Computed values

When Al₂In₃P₂Sb₃ [R3m, no. 160] is calculated with GAM, the volume is 30.4 Å^3/atom.
We ran SG4 on ZrMoN [P4/nmm] and found that its volume is 13.2 Å^3/atom.
We ran GGA-PBEsol on SrPdTe [P-6m2] and found that its volume is 25.9 Å^3/atom.
When Pd3In [Pm-3m] (+1% uniaxial strain along [001]) is calculated with GGA-PBEsol, the volume is 15.7 Å^3/atom.
When Ba2AuAl2 [R-3m] is calculated with MACE-MPA-0 (machine-learned potential), the volume is 38.6 Å^3/atom.
We ran PET-OMat-S (machine-learned potential) on AlAg₂BS₄ [I4̄, no. 82] and found that its volume is 18.9 Å^3/atom.
When Pb₄SnSe₄Te [R3m, no. 160] is calculated with LDA, the volume is 27.7 Å^3/atom.
We ran r²SCAN on LaSc2Ga3 [P4/mmm] (-0.8% biaxial strain in the (001) plane) and found that its volume is 20.9 Å^3/atom.
We ran GFN1-xTB (tight binding) on ZrMoS4 [Pm] (+3% biaxial strain in the (001) plane) (remark: doubtful: it relaxed to a cell whose proportions differ from the given one's by over 8%) and found that its volume is 20.3 Å^3/atom.
We ran r²SCAN on Al₂GaInP₄ [P4̄m2, no. 115] and found that its volume is 21.7 Å^3/atom.
When In3GaAsSb3 [R3m] is calculated with r²SCAN, the volume is 31.9 Å^3/atom.
We ran r²SCAN on PbThCs₂SeS₃ [Pm, no. 6] and found that its volume is 33.3 Å^3/atom.
We ran r²SCAN+D3(BJ) on CaSr₃SiGeO₈ [C2, no. 5] and found that its volume is 14.9 Å^3/atom.
When ZnCo₂V [Fm3̄m, no. 225] is calculated with GGA-PBEsol, the volume is 11.2 Å^3/atom.
We ran Stillinger-Weber (force field) on ZnCd₃S₃Te [Pm, no. 6] (-0.5% isotropic strain within the (010) plane) and found that its volume is 25.5 Å^3/atom.
When InAuSc₂ [P4/mmm, no. 123] (P = 0.5 GPa) is calculated with PET-OMat-S (machine-learned potential), the volume is 21.2 Å^3/atom.
When PdAu3 [Imm2] is calculated with PET-MAD-S 1.6 (machine-learned potential), the volume is 17.1 Å^3/atom.
We ran r²SCAN on ZnTe [P4₂/mnm, no. 136] and found that its volume is 30.1 Å^3/atom. Measurements on ZnTe (F-43m) find a volume of 28.22 Å³/atom (diffraction).
When Cu₄AgNb [F4̄3m, no. 216] is calculated with optB88-vdW, the volume is 13.7 Å^3/atom.
We ran HSE on IrCu8 [I4/mmm] and found that its volume is 12.2 Å^3/atom.
When Si₃C [C2/m, no. 12] is calculated with HSE, the volume is 14.9 Å^3/atom.
We ran MACE-MPA-0 (machine-learned potential) on InSr₂NaI₂Br₄ [P1, no. 1] and found that its volume is 40.8 Å^3/atom.
We ran LDA on HfMoV4 [F-43m] and found that its volume is 14.3 Å^3/atom.
When RuMoTaHf [P4mm, no. 99] is calculated with MS0, the volume is 16.5 Å^3/atom.